DFT results

Compound, Space group, System, Theory, Remark, Result, expt.
w-BN, P63mc, -, PBEsol, -, elastic stiffness constant C33 1053 GPa; elastic stiffness constant C44 334.2 GPa; Poisson's ratio (Hill) 0.121; empirical-model Hv 59.02 GPa; longitudinal wave velocity of the polycrystalline aggregate 16.09 km s⁻¹; aggregate shear-wave velocity VS 10.56 km s⁻¹, "Knoop hardness = 3400 kgf/mm² (wurtzite), longitudinal speed of sound = 16000 m/s, or 16 km/s (wurtzite, orientational average, inelastic X-ray scattering), transverse speed of sound = 11450 m/s (wurtzite, orientational average, inelastic X-ray scattering); BN (cubic, F-43m): Poisson's ratio = 0.15"
PbFCl-type BaFI, -, -, rev-vdW-DF2, doubtful, hole conductivity effective mass (directional harmonic mean) 0.942 m₀, -
gamma titanium aluminide, -, under 2 GPa, r²SCAN, -, intrinsic resistivity at 300 K 16.5 μΩ cm, TiAl (phase not stated) at ambient pressure: resistivity = 48.5 μΩ cm (fused sample)
ZrVC2, P4/mmm, same cell size and shape as TiVC2, LDA, -, theoretical VBM–CBM gap 0.00 eV, -
ZnSiN2, R-3m, +2% biaxial strain in the (11-20) plane, PBE+D3+U, -, theoretical Eg (direct) 2.772 eV, -
NbMo3, Fm-3m, -, RPBE, doubtful: it includes the strain energy of another functional's geometry, enthalpy of mixing ΔH_mix with respect to pure Im-3m molybdenum and Im-3m niobium -82.38 meV per atom, -
face-centered cubic lithium, -, -, PBEsol, -, density of states within about 0.4 eV of the Fermi energy 0.476 states/eV per atom; intraband plasma frequency ωp (isotropic average) 6.642 eV; orientationally averaged ρλ figure of merit 9.386 10⁻¹⁶ Ω m²; energy relative to bcc 1.18 meV per atom, Li (Im-3m): plasma energy = 6.4 eV (by fitting optical data)
gold(I) sulfide, Pn-3m, under 1 GPa, PBEsol, -, lowest optical phonon frequency at Γ (imaginary shown as negative) 14.19 cm^-1, -
rhodium diselenide, P4_2/mnm, -, PBEsol, -, density of states within about 0.2 eV of the Fermi energy 1.144 states/eV per atom, -
wurtzite aluminum arsenide, -, -, HSE06@PBE, -, theoretical Eg (direct) 2.486 eV, AlAs (F-43m): smallest direct gap = 3.13 eV (Gamma-Gamma)
NbIr3, Pm-3m, -, PBEsol, without LO-TO splitting, top zone-centre optical mode 173 cm^-1, -
NiAs-type SnCu, P6_3/mmc, uniaxial strain ∥ [0001]: +2%, r²SCAN, -, intrinsic resistivity at 300 K 6.1 μΩ cm, -